DFT results

AgTaO3 (space group R3c) | r2SCANh | heat of formation -2.25 eV atom⁻¹
pyrite-type ruthenium(IV) sulfide | r2SCAN+D4 | average volume per atom 14.8 A^3/atom; vs observed: volume 14.72 Å³/atom (diffraction)
BaHgSe2 (space group No. 26) | RPBE | unit-cell edge length a 4.505 angstrom | b-axis lattice constant 15.474 angstrom | unit-cell parameter c 7.873 angstrom; vs observed: a = 4.358, b = 14.881, c = 7.59 Å (153 K, diffraction, on the paper's own axes)
fcc iridium (space group No. 225) | PBE | bulk modulus B0 350 GPa; vs observed: bulk modulus 358 GPa (298 K)
lanthanum calcium oxoborate (Ca4LaO(BO3)3) (space group No. 8) | RPBE | unit-cell edge length a 8.300 angstrom | b-axis lattice constant 16.426 angstrom | unit-cell parameter c 3.700 angstrom | lattice angle β 101.56 °; vs observed: a = 8.168, b = 16.081, c = 3.63 Å (X-ray diffraction, on the paper's own axes)
CdCl2-type cobaltous chloride, at the r2SCAN+U+rVV10 geometry | r2SCAN+U+rVV10 with independent particles and HSE06's gap | clamped-ion dielectric permittivity ε(∞) 3.54
C15 TaV2 (space group Fd-3m) | vdW-DF3-opt2 | spin magnetic moment of Ta 0.00 μ_B | spin magnetic moment of V 0.00 μ_B
NdGaO3 (space group Pnma) | SCAN | average volume per atom 11.5 A^3/atom; vs observed: volume 11.44 Å³/atom (diffraction)
1T-vanadium(IV) selenide | r2SCAN+D4 | net spin moment 0.36 Bohr magnetons per atom
zinc-blende gallium monophosphide (space group No. 216) | vdW-DF3-opt2 | TO phonon frequency at Γ 350 cm⁻¹; vs observed: zone-centre TO phonon 11 THz (given as lowest phonon mode)
defect chalcopyrite ZnGa2S4 (space group I-4), on the r2SCAN structure | r2SCAN0 | calculated E_gap 4.54 eV
berthierite (FeSb2S4) (space group Pnma) | r2SCANh | calculated E_gap 1.71 eV
C-type lutetium sesquioxide | vdW-DF2 | C33 217 GPa | C44 74.6 GPa | C66 74.6 GPa
LuNiSi3 (space group No. 65) | BLYP | average volume per atom 16.7 A^3/atom
nickel hexathiohypodiphosphate (NiPS3) (space group No. 12) | revPBE (remark: it relaxed far from the starting structure) | unit-cell edge length a 5.884 angstrom | b-axis lattice constant 10.193 angstrom | unit-cell parameter c 9.521 angstrom | lattice angle β 109.23 °; vs observed: a = 5.816, b = 10.074, c = 6.621 Å (monoclinic layered, single crystal, 293 K, single-crystal XRD, on the paper's own axes)
xenotime terbium(III) phosphate | LDA (remark: without LO-TO splitting) | highest phonon wavenumber at q = 0 (without LO–TO splitting) 1062 cm⁻¹; vs observed: highest zone-centre phonon 1048 cm⁻¹ (295 K, micro-Raman)
beta-lithium metagallate | r2SCAN+rVV10 | C33 165 GPa | C44 52.7 GPa | C66 53.0 GPa
NaCl-type samarium(II) sulfide, 4f electrons treated as valence | revPBE | heat of formation -2.10 eV atom⁻¹; vs observed: formation enthalpy -430.9 kJ/mol (298 K)
claudetite I (arsenious oxide), using the r2SCAN-rVV10 relaxed structure | PBE0 | calculated E_gap 5.75 eV; vs observed: band gap 4.0 eV (monoclinic)
monoclinic copper germanium sulphide (space group No. 9) | vdW-DF3-opt2 | C33 132 GPa | C44 27.0 GPa | C66 37.9 GPa
B2 ScPt | HSE06+D3 | average volume per atom 16.9 A^3/atom; vs observed: volume 17.48 Å³/atom (diffraction)
Fe2(SeO3)3 (space group P63/m) | BLYP | average volume per atom 16.3 A^3/atom; vs observed: volume 14.04 Å³/atom (293 K, diffraction)
orpiment (arsenious sulfide) | PBE0 | average volume per atom 28.9 A^3/atom; vs observed: volume 23.14 Å³/atom (diffraction)
C15 ZrMo2 (space group No. 227) | r2SCAN+rVV10 | C33 271 GPa | C44 68.1 GPa | C66 68.1 GPa
Li2Pd3B (space group No. 212) | r2SCAN+D4 | unit-cell edge length a 6.749 angstrom; vs observed: a = 6.7 Å (polycrystal, electron diffraction)
ZnCr2O4 (space group Fd-3m) | PBE+D3 (remark: the highest polar mode's) | TO phonon frequency at Γ 592 cm⁻¹
inverse spinel magnesium ferrite (space group No. 74), geometry: r2SCAN+U | B3LYP | calculated E_gap 2.62 eV
Tl2BiP2S7 (space group No. 15) | revPBE (remark: it relaxed far from the starting structure) | unit-cell edge length a 24.291 angstrom | b-axis lattice constant 6.993 angstrom | unit-cell parameter c 20.379 angstrom | lattice angle β 118.76 °
scheelite-type lithium gadolinium tetrafluoride | r2SCAN+D3 (remark: in its own antiferromagnetic order) | net spin moment 0.00 Bohr magnetons per atom
SrCd2Sb2 (space group No. 164) | r2SCAN0 | calculated E_gap 1.43 eV
cobalt titanium trioxide (CoTiO3) (space group No. 148), geometry: r2SCAN+U | r2SCAN0 | calculated E_gap 4.83 eV; vs observed: band gap 2.28 eV
IrGe (space group No. 62) | OFR2 | unit-cell edge length a 5.531 angstrom | b-axis lattice constant 3.601 angstrom | unit-cell parameter c 6.236 angstrom; vs observed: a = 5.6, b = 3.494, c = 6.287 Å (295 K, powder X-ray diffraction, on the paper's own axes)